Simulation summary

DFT (PBEsol) predicts that the cesium thallium antimonide Cs4TlSb3 (space group Pmm2, orthorhombic) has a volume of 46.6 Å^3/atom.

SevenNet-l3i5 (machine-learned potential) predicts that Co2PtNi4 (space group Imm2) has a volume of 11.6 Å^3/atom.

PET-OMAD-S (machine-learned potential) gives the magnesium lead zinc sulfide MgPb2ZnS4 (space group I-4, tetragonal) (pressurized to 3 GPa) a volume of 21.6 Å^3/atom.

PET-MAD-S 1.6 (machine-learned potential) gives NbGe (space group Immm) (-1.5% uniaxial strain along [100]) a volume of 17.3 Å^3/atom.

DFT (r2SCAN) predicts that Si5Ge6C (space group Pm, monoclinic) (pressurized to 1.5 GPa) has a volume of 19.3 Å^3/atom.

PET-MAD-S 1.6 (machine-learned potential) predicts that intermetallic Hf4TiMo (space group Amm2, orthorhombic) has a volume of 20.4 Å^3/atom.

HSE06+D3 predicts that C10H8N6 (space group P21/c, monoclinic) has a volume of 10.0 Å^3/atom. When it is measured, the volume is 10.30 Å³/atom (288 K, diffraction).

SevenNet-0 (machine-learned potential) gives Mn3B4 (space group Immm) a volume of 8.0 Å^3/atom. Experiment gives Mn3B4 (Immm) a volume of 8.24 Å³/atom (diffraction).

DFT (r2SCAN) predicts that Co2Ir6Ni (space group Fmmm) has a volume of 13.2 Å^3/atom.

PET-OMat-S (machine-learned potential) predicts that Sc2IrNi2Pt (space group C2/c) has a volume of 15.4 Å^3/atom.

DFT (PBEsol) gives the indium aluminum antimonide InAlSb2 (space group R3m, rhombohedral) a volume of 31.9 Å^3/atom.

DFT (r2SCAN) predicts that the vanadium molybdenum germanide V3MoGe8 (space group Immm, orthorhombic) has a volume of 14.6 Å^3/atom.

DFT (PBEsol) predicts that ZnGa2SnO6 (space group R3) (+3% uniaxial strain along [11-20]) has a volume of 10.6 Å^3/atom.

r2SCAN+rVV10 predicts that RbK2Cu3P2 (space group R-3m) (+2.25% uniaxial strain along [11-20]) has a volume of 23.3 Å^3/atom.

DFT (PBEsol) predicts that Sc5Co4Sb (space group P4/mmm) has a volume of 16.2 Å^3/atom.

DFT (r2SCAN) predicts that InGaB4As6 (space group Cm, monoclinic) (-3% [001] uniaxial strain) has a volume of 16.7 Å^3/atom.

DFT (r2SCAN) gives Na2TcF6 (space group P-3m1) a volume of 12.3 Å^3/atom.

DFT (LDA) gives intermetallic Ti2TaAl (space group P4/mmm, tetragonal) a volume of 16.0 Å^3/atom.

PET-OMAD-S (machine-learned potential) gives intermetallic YZnIn (space group C2/m, monoclinic) a volume of 21.7 Å^3/atom.

rVV10 gives C6H8O4 (space group P1, triclinic) (+3.6% equibiaxial strain in (010)) a volume of 8.9 Å^3/atom. In the lab, unstrained C6H8O4 (P1) shows a volume of 9.21 Å³/atom (293 K, diffraction).

DFT (PBEsol) gives SrSnZnSb2 (space group Cmc21) a volume of 28.0 Å^3/atom.

PET-OMAD-S+D3(BJ) (machine-learned potential) gives C22F14 (space group C2/m, monoclinic) (pressurized to 8 GPa) a volume of 9.6 Å^3/atom. In the lab, C22F14 (C2/m) at ambient pressure shows a volume of 12.50 Å³/atom (diffraction).

PET-MAD-S 1.6+D3(BJ) (machine-learned potential) gives the tungsten oxide WO3 (space group P6322, hexagonal) a volume of 11.7 Å^3/atom. In experiments on WO3 (P21/c), the volume is 13.22 Å³/atom (diffraction).

DFT (PBEsol) gives the strontium rhodium cadmium nitride Sr2RhCdN (space group P4/mmm, tetragonal) (-1% [001] uniaxial strain) a volume of 22.1 Å^3/atom.

MACE-MPA-0 (machine-learned potential) gives BaTiH4 (space group R-3m) a volume of 12.0 Å^3/atom.

hybrid DFT (HSE06) predicts that Ni2PtAl3 (space group P3m1) has a volume of 13.5 Å^3/atom.

r2SCAN-L gives LaLuCu2O6 (space group R32) (at 4 GPa) a volume of 10.9 Å^3/atom.

DFT (LDA) predicts that ScTi3Bi2P2 (space group P3m1) has a volume of 18.5 Å^3/atom.

DFT (PBEsol) gives δ-MoN (space group P63mc, hexagonal) (pressurized to 20 GPa) a volume of 9.4 Å^3/atom. As measured, MoN (P63mc) at ambient pressure has a volume of 10.01 Å³/atom (diffraction).

rev-vdW-DF2 predicts that Fe8S4TeSe3 (space group I4mm, tetragonal) (+2.4% [100] uniaxial strain) has a volume of 17.6 Å^3/atom.

SevenNet-l3i5 (machine-learned potential) predicts that Sr2NaO2I (space group R-3m, rhombohedral) has a volume of 26.4 Å^3/atom.

r2SCAN+D3(BJ) predicts that CuO2 (space group Cmcm) has a volume of 9.1 Å^3/atom. Measurements on CuO2 (Fmmm) find a volume of 18.93 Å³/atom (diffraction).